First-principles data

Si5Ge3 (P-43m) (at 1 GPa) was studied in GFN1-xTB (tight binding), where its theoretical E$_{gap}$ equals 0.22 eV.
hexagonal PtGe (platinum monogermanide) (P6$_{3}$/mmc, hexagonal) was studied in MS2 (remark: doubtful: it includes the strain energy of another functional's geometry), where its ΔH$_{f}$ equals -0.43 eV per atom. Experiment gives PtGe (Pnma) a formation enthalpy of -90.79 kJ/mol (direct synthesis calorimetry).
LaB12Si (P4/mmm) was studied in MACE-MPA-0 (machine-learned potential), where its ΔH$_{f}$ equals -0.07 eV per atom.
Within DFT (PBEsol), hexagonal NaYPd$_{10}$ (P6/mmm, hexagonal) (-1.6% uniaxial strain along [0001]) is found to have an avg. transverse strain ε$_{T}$ of 0.541 %.
Within optB86b-vdW, WVS4 (P-6m2) is found to have an electronic DOS in a window of about ±0.2 eV centered on the Fermi energy of 0.344 states/eV per atom, a DOS spin polarization near E$_{F}$ of -33.13 % and a maximum local spin moment of 0.645 Bohr magnetons.
Co2P (Fm-3m) was studied in DFT-LDA, where its electronic DOS in a window of about ±0.2 eV centered on the Fermi energy equals 0.511 states/eV per atom, its mean carrier speed at the Fermi energy equals 4.972 10⁵ m/s, its Voigt–Reuss–Hill shear modulus equals 123.8 GPa, its Young's modulus E in the Hill approximation equals 321.4 GPa, its single-crystal elastic constant C11 equals 490.0 GPa and its single-crystal elastic constant C12 equals 153.0 GPa.
cubic Cr$_{3}$Ge (Pm$\bar{3}$n, cubic) was studied in DFT (PBE), where its electronic DOS in a window of about ±0.2 eV centered on the Fermi energy equals 0.784 states/eV per atom.
hexagonal NbS$_{2}$ (niobium disulfide) (P6$_{3}$/mmc, hexagonal) (at 8 GPa) was studied in rVV10, where its electronic DOS in a window of about ±0.2 eV centered on the Fermi energy equals 0.838 states/eV per atom.
Within MACE-MPA-0 (machine-learned potential), cubic LiAlIr$_{4}$O$_{8}$ (F$\bar{4}$3m, cubic) is found to have a ΔH$_{f}$ of -1.11 eV per atom.
trigonal Hf$_{3}$W$_{3}$Ti$_{2}$C$_{4}$ (P3m1, trigonal) was studied in DFT (PBE), where its electronic DOS in a window of about ±0.4 eV centered on the Fermi energy equals 0.719 states/eV per atom.
Within DFT (PBE), a two-dimensional (2D) nanosheet of TaS$_{2}$ (tantalum disulfide) is found to have an electronic DOS in a window of about ±0.2 eV centered on the Fermi energy of 0.517 states/eV per atom and a mean 2D Young's modulus of 95.07 N/m.
1T-titanium ditelluride (-2.4% biaxial strain in the (0001) plane, other dimensions held) was studied in r²SCAN+D3(BJ) (remark: without LO-TO splitting), where its highest-frequency Γ mode without LO–TO splitting equals 291 cm^-1.
Within PET-OMAD-S (machine-learned potential), tetragonal GeZr$_{4}$O$_{10}$ (I4/mmm, tetragonal) (at 8 GPa) is found to have a cell volume per atom of 10.2 Å3/atom.
Within PW91, cubic LiI (lithium iodide) (Fm$\bar{3}$m, cubic) is found to have a theoretical minimum direct band gap of 4.260 eV. In experiments on it, the band gap is 6.1 eV (rock salt, mostly low-temperature values).
trigonal CoZnO$_{2}$ (P3m1, trigonal) was studied in DFT (PBE) (remark: not the ground state), where its maximum local spin moment equals 2.525 Bohr magnetons and its mean carrier speed at the Fermi energy equals 1.003 10⁵ m/s.
tetragonal Sc$_{2}$AlN$_{3}$ (I4/mmm, tetragonal) was studied in DFT-LDA, where its ΔH$_{f}$ equals -2.05 eV per atom.